crystal & space group & case & method & remark & result & experiment \\
\hline
Ba2Cu4SnGe3 & P-4m2 & neutral Cu-on-Ge antisite (4-fold site), 30-atom cell & GGA-PBEsol & doubtful: it relaxed to a cell whose proportions differ from the given one's by over 8% & density of states within about 0.4 eV of the Fermi energy 0.498 states/eV per atom & - \\
hexagonal K₆AsBi & No. 187 & (112̄0) surface, film 14.9 angstroms in thickness & GGA-PBEsol & doubtful & work function Φ 2.70 eV & - \\
Ru2NiAgAl6 & Amm2 & neutral Ni-on-Ru antisite (next to 9 Al, 1 Ni and 4 Ru), 30-atom cell & GGA-PBEsol & - & density of states within about 0.4 eV of the Fermi energy 0.297 states/eV per atom & - \\
orthorhombic SrLa₃Ti₄O₁₂ & No. 25 & neutral missing La atom (site 1 of 3), 40-atom supercell, referenced to the pure elements & GGA-PBEsol & - & energy of formation 2.55 eV & - \\
rhombohedral Ti₈C₅O₃ & No. 166 & neutral missing O atom, 32-atom host supercell & HSE & - & density of states within about 0.4 eV of the Fermi energy 0.259 states/eV per atom & - \\
monoclinic Ga₆AsSb₅ & No. 5 & Zn-on-Ga substitution (next to 4 Sb), on 1 of 24 sublattice sites & PET-MAD-S 1.6 (machine-learned potential) & - & energy of substitution 0.17 eV & - \\
triclinic AgMnInTe₃ & No. 1 & neutral antisite Ag on the Mn sublattice, 36-atom host supercell & r2SCAN+rVV10 & doubtful: the moment doesn't fit the electron count, so bands are partly filled on this k-mesh & net spin magnetisation per cell 4.333 Bohr magnetons; largest atomic spin magnetic moment 4.467 Bohr magnetons & - \\
tetragonal Nb₂CrB₂ & No. 127 & - & PBEsol+DMFT & - & largest screened d-shell local moment in the paramagnetic phase 0.141 Bohr magnetons; largest instantaneous d-shell magnetic moment 1.838 Bohr magnetons; m*/m_band 1.166 & - \\
orthorhombic TiRu₄Si₂Ge & No. 47 & - & GGA-PBEsol & - & bulk modulus K 257 GPa & - \\
monoclinic Pb₂SO₄F₂ & No. 15 & (001) surface, film 12.3 angstroms in thickness & GGA-PBEsol & - & electron affinity (EA) 1.98 eV & - \\
rhombohedral TaS₂ & No. 166 & Te-on-S substitution (site 2 of 2), on 1 of 16 sublattice sites & LDA & - & energy of substitution 1.47 eV & - \\
tetragonal Sc₄Ge₂O & No. 139 & (100) surface, film 4.1 angstroms in thickness & r²SCAN & - & specific surface energy 1.28 J m-2 & - \\
tetragonal ScPt₂Zn & No. 139 & neutral antisite Pt on the Sc sublattice, 32-atom supercell, referenced to the pure elements & r²SCAN & - & energy of formation 2.15 eV & - \\
MnNiS₄ & - & P-on-S substitution (next to 1 Mn and 2 Ni) in a sheet, on 1 of 24 sublattice sites & r²SCAN & doubtful & electron affinity (EA) 5.75 eV & - \\
monoclinic LaCoN₃ & No. 12 & Fe-on-Co substitution, dopant: Fe, 8.33% & GGA-PBEsol & - & net spin magnetisation per cell 1 Bohr magnetons; largest atomic spin magnetic moment 0.768 Bohr magnetons & - \\
orthorhombic K₂Au₄AsPSe₈ & No. 16 & - & PBE0 & - & strong-absorption edge at α = 10 × 10⁴ cm⁻¹ 3.131 eV; spectral reflectance at 589 nm 20.35 %; index of refraction at 589 nm 2.644; k at 589 nm 0.007; index of refraction at 193 nm 1.839; k at 193 nm 1.530 & - \\
rhombohedral Ba₃As & No. 166 & (112̄0) surface, film 4.6 angstroms in thickness & GGA-PBEsol & - & density of states within about 0.2 eV of the Fermi energy 1.816 states/eV per atom & - \\
rhombohedral Ca₂LuSbO₆ & No. 148 & (112̄0) surface, film 11.4 angstroms in thickness & HSE & - & electron affinity (EA) 2.68 eV & - \\
Cu2CdSiSe4 & Pmn21 & As substituting for Cu, 1 in 8 & HSE & - & energy of substitution 2.65 eV & - \\
Mg3TiZn8 & P3m1 & Sn substituting for Mg (next to 4 Mg and 12 Zn), 1 in 9 & HSE & - & energy of substitution 0.59 eV & - \\
hexagonal WTe₂ & No. 187 & two-dimensional structure, 3L & GAM & - & computed E_gap 1.03 eV & WTe2 (1T' monolayer, Pmn21): band gap 0.06 eV (monolayer, film, ARPES) \\
monoclinic Ba₃Ga₂Si₄ & No. 12 & Sn-on-Ga substitution, on 1 of 6 sublattice sites & BEEF-vdW & - & density of states within about 0.4 eV of the Fermi energy 0.439 states/eV per atom & - \\
orthorhombic Sr₂GeTe₄ & No. 40 & neutral missing Ge atom, 28-atom supercell, referenced to the pure elements & PET-OMat-S (machine-learned potential) & - & energy of formation 1.55 eV & - \\
CaCoSb₂ & - & slab cut parallel to the (101) plane, slab thickness of about 8 Å, surface indexed in the ordered cell & HSE & - & magnetic moment per atom 0.38 μB/atom & - \\
trigonal SrBi₂O₆ & No. 162 & Ti-on-Bi substitution, on 1 of 6 sublattice sites & r²SCAN & - & energy of substitution -4.96 eV & - \\
monoclinic Ti₃Br₅Cl & No. 8 & - & HSE06+D3 & - & cell volume per atom 22.1 Å³ per atom & - \\
hexagonal SrCu & No. 194 & Pd-on-Cu substitution (site 2 of 2), on 1 of 16 sublattice sites & HSE & - & energy of substitution -1.24 eV & - \\
rhombohedral TiTa₂Ru₄Al & No. 166 & - & GGA-PBEsol & - & C33 412.9 GPa; C44 123.7 GPa; ν_VRH 0.295; polycrystalline longitudinal sound velocity 5.921 km s⁻¹; transverse elastic wave velocity in the polycrystal 3.192 km s⁻¹; Debye temperature from elastic constants 434.4 K & - \\
triclinic TaNb₃Mo & No. 2 & (100) surface, film 10.3 angstroms in thickness & HSE & doubtful: it includes the strain energy of another functional's geometry & specific surface energy 2.66 J m-2 & - \\
trigonal Ba₃Sc₂WO₉ & No. 164 & neutral Sc self-interstitial, 30-atom supercell, referenced to the pure elements & r²SCAN & - & energy of formation 3.48 eV & - \\
cubic YPdAuIn & No. 216 & (110) surface, film 4.8 angstroms in thickness & r²SCAN & - & specific surface energy 1.00 J m-2 & - \\
tetragonal LaRhGeO & No. 129 & (100) surface, film 4.1 angstroms in thickness & HSE & doubtful: the k-points may have missed a band edge, or a crossing of bands & electron affinity (EA) 3.61 eV & - \\